First-principles data

compound & symmetry & case & experiment & theory & remark & result \\
\hline
PbSnP2 & P-6m2 & - & - & WC & doubtful & density of states N(E) averaged over approximately EF ± 0.2 eV 0.198 states/eV per atom \\
TaWTe4 & P-6m2 & - & - & LDA & - & density of states N(E) averaged over approximately EF ± 0.2 eV 0.539 states/eV per atom \\
CuZr & Pm3̄m, No. 221 & -1% uniaxial strain along [110] & - & PBEsol & - & density of states N(E) averaged over approximately EF ± 0.2 eV 1.337 states/eV per atom; average Fermi velocity 3.072 10⁵ m/s; E_strain 0.055 meV/atom; σ (uniaxial, tension positive) -0.505 GPa \\
Ni₄AuCuSn₂ & Amm2, No. 38 & +0.5% uniaxial strain along [100] & - & WC & - & density of states N(E) averaged over approximately EF ± 0.2 eV 0.592 states/eV per atom \\
YBaCuRuO5 & P4mm & - & - & PBEsol & - & density of states N(E) averaged over approximately EF ± 0.2 eV 0.421 states/eV per atom; degree of spin polarisation around EF -0.22 % \\
KYNb₂O₆ & P4/mmm, No. 123 & - & - & r2SCAN & - & density of states N(E) averaged over approximately EF ± 0.2 eV 0.303 states/eV per atom \\
niobium phosphide (NbP) & P6₃/mmc, No. 194 & started as wurtzite & - & WC & - & density of states N(E) averaged over approximately EF ± 0.2 eV 0.497 states/eV per atom; average Fermi velocity 4.330 10⁵ m/s \\
WCu & Pm3̄m, No. 221 & - & - & LDA+SOC & - & density of states N(E) averaged over approximately EF ± 0.2 eV 1.050 states/eV per atom; average Fermi velocity 3.858 10⁵ m/s \\
L10 NiFe & - & started as Cmmm & NiFe (alloy, Fm-3m): ordered moment = 2.6 μB (for Fe, neutron diffuse scattering) & r2SCAN & - & density of states N(E) averaged over approximately EF ± 0.2 eV 0.572 states/eV per atom; degree of spin polarisation around EF -51.35 %; largest on-site spin moment 3.032 μ_B \\
AuIn₂Sb₂ & P1̄, No. 2 & -0.75% biaxial strain in the (001) plane & - & WC & - & density of states N(E) averaged over approximately EF ± 0.2 eV 0.393 states/eV per atom \\
Fe₅Mn₃ & Im3̄m, No. 229 & - & - & LDA & - & density of states N(E) averaged over approximately EF ± 0.2 eV 1.367 states/eV per atom; degree of spin polarisation around EF 51.59 %; largest on-site spin moment 2.015 μ_B \\
HfTiNbN₃ & I4mm, No. 107 & +0.5% uniaxial strain along [110] & - & PBEsol & - & density of states N(E) averaged over approximately EF ± 0.2 eV 0.384 states/eV per atom; E_strain 0.390 meV/atom; σ (uniaxial, tension positive) 3.023 GPa \\